chalcopyrite copper indium selenide, under 4 GPa
functional: GGA-PBEsol
lattice constant a: 5.659 Å
lattice constant c: 11.41 Å
density: 6.116 g/cm³
mean distance to the nearest neighbour: 2.405 Å
shortest distance from Cu to its first shell of neighbours: 2.348 Å
longest distance from Cu to its first shell of neighbours: 2.348 Å
experimental value: CuInSe2 (I-42d) at ambient pressure: a = 5.77, c = 11.55 Å (experimental value quoted from Hahn et al.); CuInSe2 (chalcopyrite, I-42d) at ambient pressure: density = 5.77 g/cm³

Ga6P5As in Pmm2, #25, (100) in-plane biaxial strain of +0.8%
functional: GGA-PBE
lattice constant a: 3.908 Å
lattice constant b: 11.86 Å
lattice constant c: 5.579 Å
density: 4.163 g/cm³
mean distance to the nearest neighbour: 2.400 Å
shortest distance from P to its first shell of neighbours: 2.391 Å